Computed values

Compound; Space group; Method; Remark; Result; observed
cotunnite-type strontium dihydride; -; LDA; -; "a-axis length 6.150 angstrom; lattice constant b 3.761 angstrom; unit-cell parameter c 7.123 angstrom"; a = 6.361, b = 3.857, c = 7.303 Å (293 K, diffraction, on the paper's own axes)
rhombohedral tetraboron carbide; R-3m; optB88-vdW; -; "elastic constant C33 523 GPa; elastic constant C44 147 GPa; elastic constant C66 195 GPa"; -
C15 HoIr2; -; HSE06; -; E_form -0.89 eV per atom; -
disodium peroxide (Na2O2); P-62m; PET-OMat (a learned potential that was trained on PBE), at its own relaxed structure and not DFT's; -; E_form -1.08 eV per atom; formation enthalpy -510.9 kJ/mol, or -1.324 eV/atom (298 K)
S11 Ta2 Tl4; P-1; vdW-DF-cx; -; "a-axis length 7.673 angstrom; lattice constant b 8.806 angstrom; unit-cell parameter c 13.177 angstrom; interaxial angle alpha 73.22 °; unit cell parameter beta 88.60 °; unit-cell parameter γ 85.91 °"; -
TbFeO3; Pnma; HSE06; 4f levels left out; calculated band gap Eg 3.63 eV; -
Eu3 In2 P4; Pnnm; rev-vdW-DF2; -; spin moment per Eu atom 6.72 μ_B; -
copper(II) aluminate (CuAl2O4); Fd-3m; MS2; -; E_form -2.39 eV per atom; formation enthalpy -1823 kJ/mol (298 K)